Computed values

- tetradymite-type Sb2SeTe2, free-standing 2D crystal, 2 layers: DFT-LDA electron affinity 4.7 eV
- Sr4SSe3 (R-3m), P substituting for S, 1 in 4: PBE+D4 net spin moment of the cell 1 μB, largest spin moment on one atom 0.771 μB
- SrFe2P4O14 (P-1), neutral Fe on the P site (Fe_P) (site 2 of 2), 42-atom cell: DFT (PBE) (remark: not the ground state) net spin moment of the cell 23 μB, largest spin moment on one atom 3.837 μB
- CdCl2 (R-3m), free-standing 2D crystal, 2 layers: r²SCAN+D3(BJ) electron affinity 3.9 eV
- TiTaSi2 (Immm), (100) surface, 8.9 Å film: PET-MAD-S 1.6 (machine-learned potential) surface energy 2.1 J/m²
- AlB2P3 (Cmc21): DFT (PBE) calculated widest gap near the Fermi level 1.110 eV, calculated gap between filled and empty levels 1.110 eV
- ordered CdS0.5Se0.5 (R3m), (11-20) surface, 6.3 Å film: HSE06@PBE electron affinity 3.9 eV
- Ba4SrCdO6 (Pmmm): DFT (PBEsol) formation energy -2.4 eV per atom
- fcc Co: DFT (PBEsol) density of states within about 0.4 eV of the Fermi level 1.159 states/eV per atom, spin polarisation near the Fermi level -58.88 %, largest spin moment on one atom 1.592 μB [measured: Co (cubic close-packed (fcc), nanocrystalline, Fm-3m): ordered moment 1.8 μB (film, 21.6 nm, for Co, 300 K, SQUID magnetometry)]
- B1 CdSe, (001) surface, 11.5 Å film: PET-OMAD-S (machine-learned potential) surface energy 0.3 J/m²
- Se2S (C2): revPBE+D3(BJ) (remark: doubtful) hole mass (harmonic mean over directions) 0.269 m_e
- ordered Mg0.25Zn0.75O (Amm2), neutral Zn vacancy (V_Zn) (site 2 of 2), 32-atom cell: r2SCAN meta-GGA mean outward shift of the defect site's first shell of neighbours 0.211 Å, largest shift of a host atom 0.216 Å
- Ga6AsN5 (P31m), Ge substituting for Ga (site 2 of 3), 1 in 18: DFT (PBE) calculated widest gap near the Fermi level 0.622 eV, calculated gap between filled and empty levels 0.000 eV
- TiSnTe4 (Imma), (110) surface, 8.5 Å film: AM05 density of states within about 0.2 eV of the Fermi level 0.390 states/eV per atom
- TiGePTe2 (R3m), free-standing 2D crystal, 1 layer: PBE+D3(BJ) (remark: doubtful) work function 4.8 eV
- ScBiAl2O6 (R3): WC hole mass (harmonic mean over directions) 1.569 m_e
- Si2CGe (R3m): RPBE+D3 density of states within about 0.4 eV of the Fermi level 0.257 states/eV per atom
- Sc2InN3 (P-3m1), Hg-on-In substitution (Hg_In), under +3% of biaxial strain in the (0001) plane ({111} on the underlying cubic axes), 1 in 4: DFT-LDA substitution energy 3.0 eV
- Cd2ZnTe3 (I-4m2): DFT (PBE) calculated widest gap near the Fermi level 0.672 eV, calculated gap between filled and empty levels 0.672 eV
- ZrSnS2Se2 (Pm), free-standing 2D crystal, 3 layers: PBE+D3(BJ) cleavage energy 0.4 J/m²
- ordered NiGe0.5Si0.5 (Pmc21), (010) surface, 11.2 Å film: DFT (PBEsol) work function 4.5 eV
- Se (P3121), Bi substituting for Se, 1 in 27: PBE+D3(BJ) lattice constant a 4.137 Å, lattice constant c 5.180 Å, mean distance from the doped site to its 2 nearest neighbours 2.756 Å, change in volume per atom 1.219 %
- GaAlO3 (R32), Ce-on-Al substitution (Ce_Al), 1 in 8: r2SCAN meta-GGA net spin moment of the cell 1 μB, largest spin moment on one atom 0.886 μB
- Hf3NbS8 (P2/m): MS2 density of states within about 0.4 eV of the Fermi level 0.234 states/eV per atom